| formula | symmetry | system | method | remark | highest phonon wavenumber at q = 0 (without LO–TO splitting) [1/cm] | experiment |
|---|---|---|---|---|---|---|
| NaAg2YCl6 | R-3 | - | GGA-PBEsol | without LO-TO splitting | 255 | - |
| AgHg2GaSe3S | Cm | - | PET-OMat-S+D3(BJ) (machine-learned potential) | without LO-TO splitting | 313 | - |
| Cs2HfI6 | Fm-3m | - | DFT-LDA | without LO-TO splitting | 157 | - |
| CaZrPd2 | P4/mmm | - | r2SCAN meta-GGA | without LO-TO splitting | 206 | - |
| MoPt5 | Cmmm | lattice fixed to that of FePt5 | PET-OMat-S (machine-learned potential) | without LO-TO splitting | 197 | - |
| BaPt4Cd | F-43m | +1% biaxial strain in the (001) plane | PET-MAD-S 1.6 (machine-learned potential) | without LO-TO splitting | 191 | - |
| PdPbF6 | R-3m | - | r2SCAN meta-GGA | without LO-TO splitting | 581 | - |
| tetragonal zircon BiVO4 | I41/amd | +2.25% biaxial strain in the (001) plane, other dimensions held | HSE06 hybrid DFT | without LO-TO splitting | 878 | unstrained BiVO4 (I41/amd): highest zone-centre phonon 858 cm⁻¹ (Raman) |